Simulation summary

Compound & Symmetry & System & Functional & Remark & Cell volume per atom [Å³/atom] & experiment \\
\hline
monoclinic Pd2Ba2Si3Ge3 & C2, no. 5 & - & DFT-PBEsol & - & 20.1 & - \\
hexagonal Ar & P63/mmc, no. 194 & at 3 GPa & HSE06+D3 & - & 28.7 & - \\
rhombohedral Cr2Ti3 & R-3m, no. 166 & - & DFT-r2SCAN & - & 14.5 & - \\
rhombohedral ordered Hg0.8Mg0.2S & R-3m, no. 166 & - & MACE-MPA-0 (machine-learned potential) & - & 21.1 & - \\
Y2ScPt6Pd3 & C2/m & +1.5% biaxial strain in the (010) plane & SOGGA11 & - & 17.1 & - \\
orthorhombic Al5PtMoNb & Pmm2, no. 25 & - & DFT-PBEsol & - & 15.2 & - \\
tetragonal In2LiSbTe2 & I-4m2, no. 119 & -0.75% biaxial strain in the (110) plane & DFT-HSE06 & - & 33.5 & - \\
triclinic AuTeH & P-1, no. 2 & - & SCAN+rVV10 & - & 23.7 & - \\
orthorhombic Ag3Sb & Pmmn, no. 59 & - & PET-OMat-S (machine-learned potential) & - & 19.8 & volume = 19.03 Å³/atom (diffraction) \\
SnTe & Pnma & - & DFT-PBEsol & - & 30.1 & SnTe (Fm-3m): volume = 31.45 Å³/atom (diffraction) \\
rhombohedral Al5Ga2As7 & R3m, no. 160 & - & GFN1-xTB (tight binding) & - & 22.3 & - \\
tetragonal Al2GaP3 & I-4m2, no. 119 & - & SOGGA & - & 20.2 & - \\
monoclinic NbLaBa2O6 & C2/m, no. 12 & - & DFT-PBEsol & - & 15.8 & volume = 16.10 Å³/atom (diffraction) \\
tetragonal In5RhLa & P4/mmm, no. 123 & - & DFT-r2SCAN & - & 24.2 & - \\
orthorhombic AlMnF5 & Immm, no. 71 & +2.4% biaxial strain in the (100) plane & DFT-r2SCAN & - & 12.6 & unstrained AlMnF5 (Cmcm): volume = 12.03 Å³/atom (diffraction) \\
PdAuO2 & P2/m & - & DFT (LDA) & - & 13.2 & - \\
tetragonal Zn2InZr & I-4m2, no. 119 & - & SCAN & - & 18.4 & - \\
tetragonal Pt10RhIr & I4/mmm, no. 139 & - & r²SCAN+SOC & - & 15.1 & - \\
monoclinic TaBiBa2O6 & - & - & DFT-HSE06 & - & 15.7 & - \\
PbSnSTe & P21/m & - & SOGGA11 & - & 27.8 & - \\
rhombohedral InHgPTe & R3m, no. 160 & +3% biaxial strain in the (10-10) plane & DFT-r2SCAN & - & 31.1 & - \\
monoclinic GeSbTe3 & P21/m, no. 11 & - & DFT (LDA) & - & 28.2 & - \\
tetragonal Au3Sb & I4/mmm, no. 139 & - & DFT-r2SCAN & - & 19.4 & - \\
monoclinic Be2Li3NaTe3S & Cm, no. 8 & - & HISS & - & 21.3 & - \\
HfNb3 & Fm-3m & - & OFR2 & - & 18.5 & - \\
rhombohedral Zr3N2 & R-3m, no. 166 & at 1.5 GPa & DFT-r2SCAN & - & 14.4 & - \\
Ti3Ir2CoAl3 & P-62m & - & DFT (LDA) & - & 14.1 & - \\
trigonal SnMgTe2 & P3m1, no. 156 & - & DFT-PBEsol & - & 33.1 & - \\
AgTlGeH6 & P312 & - & SevenNet-l3i5 (machine-learned potential) & - & 14.0 & - \\
GaSbSeTe2 & C2/m & - & HSE06+D3(BJ) & doubtful: it relaxed to a cell whose proportions differ from the given one's by over 8% & 27.7 & - \\
fluorite-type SrCl2 & Fm-3m, no. 225 & - & DFT-PBEsol & - & 27.6 & volume = 28.23 Å³/atom (diffraction) \\
cubic LaBa2SbO6 & Fm-3m, no. 225 & - & r²SCAN-L & - & 16.3 & - \\